DFT (PBEsol) predicts that a neutral O vacancy (VO) in MgLa₂FeO₆ (R3̄) (relative to the pure elements, supercell of 40 atoms) (remark: doubtful) has an E_f of 3.84 eV.
DFT (r2SCAN) gives Te substituting for S (next to 1 In, 1 Mg and 2 Sc) in MgScInS4 (Imma) (1 in 16) a substitution energy E_sub of 1.54 eV.
hybrid DFT (HSE06) predicts that chalcostibite copper antimony disulfide has a V/N of 21.0 Å³/atom. In experiments on CuSbS2 (Pnma), the volume is 20.69 Å³/atom (diffraction).
GAM predicts that WAl₄ (Cm) has a N(E) within ~0.4 eV of EF of 0.338 states/eV per atom.
MACE-MPA-0 (machine-learned potential) predicts that Pd₂Ni₂Zn₃ (R3̄m) has an E_f of -0.31 eV/atom.
optB88-vdW gives the (100) surface of ZrRuAl (Cmcm) (8.2 Å film) (remark: doubtful: it includes the strain energy of another functional's geometry) a surface energy of 2.08 J m-2.
r2SCAN+SOC gives a neutral As vacancy (site 1 of 2) in Sc6SbAs3S2 (P-1) (36-atom cell, from the pure elements) (remark: doubtful: it includes the strain energy of another functional's geometry) an E_f of 3.80 eV.
r2SCAN+rVV10+SOC predicts that an I dopant on a Te site (ITe) (site 3 of 4) in ordered Hg₀.₄Zn₀.₆Se₀.₂Te₀.₈ (Cm) (1/12 substitution) (remark: doubtful: it includes the strain energy of another functional's geometry) has a substitution energy E_sub of 0.81 eV.
r2SCAN+rVV10 gives a Ga dopant on a Sc site (GaSc) in Sc₆TeO₁₂ (R3̄) (1/12 substitution) (remark: doubtful: the cell isn't fully relaxed) a substitution energy E_sub of 5.05 eV.
HISS predicts that the (110) face of La₆CN₂ (P1̄) (6.2 Å thin film) has a work function φ of 2.52 eV.
DFT (r2SCAN) predicts that the (112̄0) face of CaAuAs (P6₃mc) (8.8 Å thin film) (remark: doubtful) has a surface energy of 0.81 J m-2.
DFT (r2SCAN) gives a neutral Ru vacancy (VRu) in YRu₂GeP (I4mm) (25-atom supercell) a mean outward relaxation of the nearest neighbours around the defect of -0.134 Å and a largest atomic shift in the host crystal of 0.208 Å.
DFT (r2SCAN) gives CuAuInAlTe4 (C2) a calculated band-gap energy of 0.31 eV.
BEEF-vdW predicts that a (110)-oriented film of Ta₅Mo₄Co (thickness ≈ 9 Å, Ni substituted for the outermost Co) has a calculated band-gap energy of 0.00 eV.
hybrid DFT (HSE06) gives the (010) face of Sr₂PdIn₂ (C2/m) (8.8 Å thin film) a N(E) within ~0.2 eV of EF of 0.529 states/eV per atom.
BEEF-vdW gives a neutral C vacancy (VC) (next to 6 Hf) in Hf₂Zr₂C₃O (R3̄m) (32-atom supercell) a N(E) within ~0.4 eV of EF of 0.278 states/eV per atom.
DFT (PBEsol) gives Fe₅PtPd₃Ni (P4mm) a lowest optical-branch frequency at the BZ center (negative for an imaginary mode) of 53.97 cm⁻¹.
hybrid DFT (HSE06) predicts that a two-dimensional crystal of AuInTe₂ has a length of lattice vector a of 7.007 Å, a lattice constant b of 7.299 Å and a distance between the outermost atomic planes of 3.182 Å.
WC gives RhPdCuIn (F4̄3m) a N(E) within ~0.4 eV of EF of 0.352 states/eV per atom.
DFT (r2SCAN) gives Ta substituting for Ti in TiPtGa (P63/mmc) (1 in 12) a substitution energy E_sub of 0.87 eV.
DFT (PBEsol) predicts that the (101̄0) face of Y₃MnAl₃Si₂ (P6̄2m) (17.7 Å thin film) (remark: not the ground state) has a work function φ of 3.13 eV.
PET-OMat-S (machine-learned potential) gives Mg₆Y₂Zr (P6/mmm) a bulk modulus B of 43 GPa.
DFT (PBEsol) gives a La dopant on a Mo site (LaMo) in Mo₃Ir (Pm3̄n) (1/24 substitution) a substitution energy E_sub of 2.80 eV.
HISS gives YSnSi (Fdd2) a N(E) within ~0.4 eV of EF of 0.336 states/eV per atom.